DFT results

1. Ti$_{3}$Si$_{4}$C$_{7}$ (R3m): HLE16 calculated band gap 1.21 eV
2. Sr$_{2}$Li$_{2}$CoO$_{2}$Se$_{2}$ (I4/mmm): r²SCAN calculated band gap 0.00 eV
3. intermetallic ScNi$_{3}$Ga$_{2}$ (P6$_{3}$/mmc), ε_[0001] = -2%, uniaxial: r²SCAN calculated band gap 0.00 eV
4. WSe2 (P-6m2), -1.5% biaxial strain in the (0001) plane: rev-vdW-DF2 calculated band gap 1.07 eV [expt.: unstrained WSe2 (2H, P63/mmc): band gap = 1.3 eV (time-resolved ARPES)]
5. Cu2ZnGeS2Se2 (C2, monoclinic): HSE12 calculated band gap 1.69 eV [expt.: Cu2ZnGeS2Se2 (alloy, I-4): band gap = 1.69 eV (film, external quantum efficiency edge)]
6. TiCo (Pm-3m), -3.6% uniaxial strain along [111], other dimensions held: r²SCAN calculated band gap 0.00 eV [expt.: unstrained TiCo (Pm-3m): band gap = 0 eV (a metal, no gap)]
7. B2 TiAu, at 5 GPa: LDA calculated band gap 0.00 eV
8. Cu$_{2}$SnTe$_{3}$ (copper tin telluride) (Imm2), at 3 GPa: HSE12s (remark: doubtful) calculated band gap 0.36 eV